{"formula": "SSeSn", "case": "(110) slab, ~8 Å thick ({100} of the parent cubic lattice)", "xc": "DFT-PBE", "IP [eV]": 5.91}
{"formula": "anatase HfO2", "sg": "I41/amd", "case": "(100) surface, 6.0 Å film", "lab value": "HfO2 (phase not stated): electron affinity 2.7 eV", "xc": "DFT-PBEsol", "CBM depth below vacuum [eV]": 2.55}
{"formula": "AgGaNBr", "sg": "R3m", "case": "(11-20) surface, 10.0 Å film", "xc": "PBE0+D3(BJ)-ATM", "CBM depth below vacuum [eV]": 5.04}
{"formula": "NbWSe4", "sg": "P-6m2", "case": "Sb substituting for W, 1 in 4", "xc": "rVV10", "substitution energy E_sub [eV]": 3.24}
{"formula": "CoFeNi2", "sg": "Pmmm, No. 47", "xc": "EAM (force field)", "remark": "without LO-TO splitting", "highest Γ-point phonon frequency [1/cm]": 311}
{"formula": "AlIn3P4", "sg": "P-43m", "xc": "WC", "heat of formation [eV atom⁻¹]": -0.29}
{"formula": "(010)-oriented NbScSi2 surface", "sg": "Pmc2_1, No. 26", "case": "10.4 Å thick film", "xc": "DFT-PBE", "density of states within about 0.2 eV of the Fermi energy [states/eV per atom]": 0.711}
{"formula": "(11-20)-oriented BGaNSb surface", "sg": "R3m, No. 160", "case": "7.0 Å thick film", "xc": "DFT-PBEsol", "⟨dNN⟩ [angstrom]": 1.782, "distance between the top and bottom atomic planes of the slab [angstrom]": 6.144, "separation of the closest pair of atoms [angstrom]": 1.408}
{"formula": "(001)-oriented CaO surface", "case": "14.3 Å thick film", "lab value": "CaO (Fm-3m): electron affinity 1 eV", "xc": "DFT-PBE", "CBM depth below vacuum [eV]": 1.11}
{"formula": "MgN2Si", "sg": "R-3m, No. 166", "case": "gold-for-magnesium substitution, 1-in-7 replacement", "xc": "DFT-PBE", "cell parameter a [angstrom]": 2.864, "unit-cell parameter c [angstrom]": 15.12, "average nearest-neighbor distance at the 6-coordinate dopant site [angstrom]": 2.293, "volume change per atom [%]": 4.015}
{"formula": "Mo2TaW", "sg": "P2/m, No. 10", "xc": "PET-OMat-S (machine-learned potential)", "bulk modulus B0 [GPa]": 249}
{"formula": "(110)-oriented CNTi2 surface", "sg": "P4/mmm, No. 123", "case": "6.4 Å thick film", "xc": "MACE-MPA-0 (machine-learned potential)", "E_surf [J m⁻²]": 2.03}
{"formula": "C54 Si2Ti", "sg": "Fddd, No. 70", "lab value": "formation enthalpy -42.9 kcal/mol (298 K)", "xc": "WC", "remark": "doubtful: it includes the strain energy of another functional's geometry", "heat of formation [eV atom⁻¹]": -0.63}
{"formula": "stishovite (O2Si)", "case": "(100) face, 18.9 Å thick film", "lab value": "bulk O2Si (P42/mnm): optical gap 8.75 eV (single crystal, 290 K, optical absorption threshold)", "xc": "HSEsol", "theoretical Eg (direct) [eV]": 6.470}
{"formula": "(11-20)-oriented KS2Y surface", "sg": "R-3m, No. 166", "case": "4.1 Å thick film", "xc": "DFT-PBE", "⟨dNN⟩ [angstrom]": 2.739, "distance between the top and bottom atomic planes of the slab [angstrom]": 2.323, "separation of the closest pair of atoms [angstrom]": 2.586}
{"formula": "Co2RhRu", "sg": "P4/mmm, No. 123", "xc": "MACE-MPA-0 (machine-learned potential)", "lowest Γ-point phonon frequency excluding acoustic modes (imaginary reported as negative) [1/cm]": 115.0}
{"formula": "(110)-oriented Pb5SeTe4 surface", "sg": "I4/mmm, No. 139", "case": "9.6 Å thick film", "xc": "DFT-PBEsol", "E_surf [J m⁻²]": 0.22}
{"formula": "GeBiSbTe4", "sg": "R3m", "case": "neutral Sb interstitial, 28-atom cell, from the pure elements", "xc": "rev-vdW-DF2", "formation energy E_f [eV]": 2.37}
{"formula": "(110)-oriented zinc-blende GeSi surface", "case": "slab thickness 7.8 Å, H-passivated", "lab value": "Si0.5Ge0.5 (alloy, amorphous): optical gap 1.45 eV (film, hydrogenated a-Si,Ge:H, about 50 at.% Ge, glow discharge, Tauc plot)", "xc": "PBE0@PBE", "theoretical band gap [eV]": 2.49}
{"formula": "Ir3Ni", "sg": "Pm-3m, No. 221", "xc": "DFT-PBE", "magnetic moment per atom [μB per atom]": 0.32}
{"formula": "(100)-oriented C6Ti5W surface", "sg": "C2/m, No. 12", "case": "6.4 Å thick film", "xc": "DFT (LDA)", "work function Φ [eV]": 4.34}
{"formula": "Al3LiP4Sr", "sg": "P-43m, No. 215", "xc": "DFT-PBEsol", "conduction-band effective mass [mₑ]": 0.21}
{"formula": "(11-20)-oriented Ge5Si surface", "sg": "P3m1, No. 156", "case": "slab thickness 8.1 Å, H-passivated", "xc": "DFT-PBE", "IP [eV]": 4.53}
{"formula": "(0001)-oriented C40 NbSi2 surface", "case": "4.4 Å thick film", "lab value": "bulk NbSi2 (P6222): band gap 0 eV (a metal, no gap)", "xc": "revPBE", "theoretical band gap [eV]": 0.00}